DFT results

| compound | space group | system | method | remark | calculated E_gap [eV] | experimental value |
|---|---|---|---|---|---|---|
| Pb3Ag | I4/mmm | biaxial ε_∥ = -0.75%, (100) plane | DFT (PBEsol) | - | 0.00 | - |
| CsBiO2 | C2/c | - | HSE06 hybrid DFT | - | 3.36 | - |
| Mn3CdTe4 | P-3m1 | AFM, alternating (10-10) planes | DFT (PBE) | - | 0.00 | - |
| In2GaAlO6 | R3 | +2.25% shear strain between [1-100] and [0001] | HSE06@PBE | - | 3.48 | - |
| ordered Mg0.5Zn0.5O | R-3m | - | HSE06@PBE | - | 4.75 | Mg0.5Zn0.5O (alloy): band gap = 4.5 eV (film) |
| ZnMg2O3 | P-6m2 | - | PBE+D2 | - | 2.03 | - |
| ordered Ga0.5Al0.5N | P4/mmm | uniaxially strained by -2% along [001] | MS2 | - | 1.28 | - |
| GaIn2As3 | Imm2 | - | PBE+D4 | - | 0.00 | - |
| PdTiGe | P4/nmm | same cell size and shape as MoPdGe | DFT-LDA | - | 0.00 | - |
| SbVBi2I2 | P-6m2 | same cell size and shape as SbTaBi2I2 | LAK | - | 0.00 | - |
| cubic tungsten trioxide | - | +3% equibiaxial strain in (001), other strain components zero | DFT (PBE) | - | 0.43 | unstrained WO3 (phase not stated): band gap = 2.8 eV (indirect, approximate) |
| rhombohedral perovskite potassium niobate | - | uniaxially strained by +1% along [11-20] | DFT (PBE) | - | 2.28 | - |
| GeSi6C7 | R3m | +1% uniaxial strain along [11-20], other dimensions held | HSE06+D3(BJ) | - | 2.52 | - |
| TiSi5N8 | I-4 | - | DFT (PBE) | - | 2.67 | - |
| GeSiO4 | P321 | P321 order with 25% unlike pairs | r2SCAN meta-GGA | - | 4.57 | - |
| Hf2TiS6 | P-3m1 | -0.8% biaxial strain in the (0001) plane | GLLB-SC | - | 0.86 | - |
| Zr3N2 | R3m | - | DFT (PBE) | - | 0.00 | - |
| AlGaO3 | R32 | +1.5% equibiaxial strain in (0001), other strain components zero | DFT-LDA | - | 3.76 | AlGaO3 (alloy, R-3c): band gap = 6.45 eV (film, XPS energy-loss onset) |
| ordered SnS0.4Se0.6 | R-3m | uniaxially strained by -2% along [100] | HSE06 hybrid DFT | doubtful: the step to a band edge, which was taken from another method's bands, may not hold here | 0.00 | - |
| monoclinic hafnium oxide | P21/c | uniaxial strain ∥ [010]: +2%, transverse dimensions constant | HSE06@PBE | - | 5.81 | unstrained HfO2 (monoclinic, P21/c): band gap = 6.0 eV (approximate) |
| SnTeSeO8 | P3m1 | same cell size and shape as SnMoTeO8 | HSE06@PBE | - | 2.25 | - |
| ordered In0.5Ga0.5As | P3m1 | - | PBEsol0 | - | 0.00 | In0.5Ga0.5As (alloy): band gap = 0.8 eV (polycrystal, 100 K, direct, n = 5e16 to 2.5e18 cm-3, photoconductivity) |
| W4S7Se | Pm | -0.5% uniaxial strain along [010] | PBE0@PBE | - | 1.99 | - |
| ordered Hf0.5Zr0.5O2 | P-4m2 | sheared by +2.4% between the [001] and [110] axes | HSE06@PBE | - | 6.30 | - |